First-principles data

1. orthorhombic Si7Sn (Amm2, orthorhombic), uniaxial [001] strain of +1.5%: LDA (remark: doubtful: the gap is so narrow that the bands may be crossed or inverted) calculated minimum vertical band gap 0.296 eV
2. trigonal Al5GaN6 (P3m1, trigonal), uniaxial [0001] strain of -3%: DD-RSH-CAM calculated minimum vertical band gap 5.575 eV
3. orthorhombic AlN2Sc (Pmc2_1, orthorhombic): LDA calculated minimum vertical band gap 2.243 eV
4. trigonal CuLuSe2 (P3m1, trigonal), lattice fixed to that of CuGaSe2: HSE06 calculated minimum vertical band gap 1.449 eV
5. MgH4O2Br2 (C2/m): r2SCAN calculated minimum vertical band gap 5.201 eV
6. kesterite Cu2GeTe4Zn, uniaxial [100] strain of -1%: HSE06 calculated minimum vertical band gap 0.726 eV
7. tetragonal AgAlSe2 (P4_2/m, tetragonal): HSE06 calculated minimum vertical band gap 3.675 eV [measured: AgAlSe2 (I-42d): band gap 2.5 eV]
8. orthorhombic GaN8Sc7 (Cmmm, orthorhombic), lattice fixed to that of Sc7InN8: DSH calculated minimum vertical band gap 1.603 eV
9. cubic AsAuCa2 (Fm-3m, cubic): HSE06 calculated minimum vertical band gap 0.331 eV
10. orthorhombic Cd4STe3 (Amm2, orthorhombic): B1WC calculated minimum vertical band gap 1.123 eV
11. orthorhombic I3Rb2Tl (Immm, orthorhombic): PBEsol calculated minimum vertical band gap 3.262 eV
12. rutile GeO2, uniaxial [001] strain of -0.8%: revPBE0 calculated minimum vertical band gap 4.572 eV [measured: unstrained GeO2 (rutile, P42/mnm): band gap 4.6 eV]
13. Zn3WN4 (I-42m), -3% biaxial strain in the (100) plane: r2SCAN calculated minimum vertical band gap 2.533 eV
14. monoclinic FKO2Se (P2_1/m, monoclinic), uniaxial [100] strain of +0.8%: r2SCAN calculated minimum vertical band gap 3.873 eV
15. rhombohedral AlTe (R-3m, rhombohedral), (0001) in-plane biaxial strain of +0.75%: r2SCANh calculated minimum vertical band gap 2.275 eV
16. LaPtAsO6 (P312): GW (G₀W₀@HSE06) calculated minimum vertical band gap 5.160 eV
17. rhombohedral CsI6In2La (R3, rhombohedral): LDA (VWN) calculated minimum vertical band gap 2.058 eV
18. cubic Mg6O8Ti (Fm-3m, cubic), uniaxial [001] strain of +0.75%: LDA calculated minimum vertical band gap 3.723 eV
19. monoclinic Ba2Li2S5Zr (C2/m, monoclinic), (001) in-plane biaxial strain of -0.5%: DSH calculated minimum vertical band gap 2.829 eV
20. monoclinic Cd6S3SeTe2 (C2, monoclinic), sheared by +2.4% between the [100] and [010] axes: LDA calculated minimum vertical band gap 0.302 eV
21. tetragonal Al2BInN4 (P-42m, tetragonal), (001) plane strained biaxially by +3%, remaining dimensions unchanged: HSE03 calculated minimum vertical band gap 2.646 eV
22. scheelite-type LuO4V (I4_1/a, tetragonal), (110) in-plane biaxial strain of -2.4%: r2SCAN calculated minimum vertical band gap 2.807 eV [measured: unstrained LuO4V (I41/amd): band gap 3.76 eV (optical absorption)]
23. monoclinic HfS6SnZr (Cm, monoclinic), (001) in-plane biaxial strain of +2%: rVV10 calculated minimum vertical band gap 0.767 eV
24. orthorhombic Ba5SSe4 (Immm, orthorhombic), under uniaxial strain of +2.4% in the [010] direction, other dimensions fixed: optPBE-vdW calculated minimum vertical band gap 2.235 eV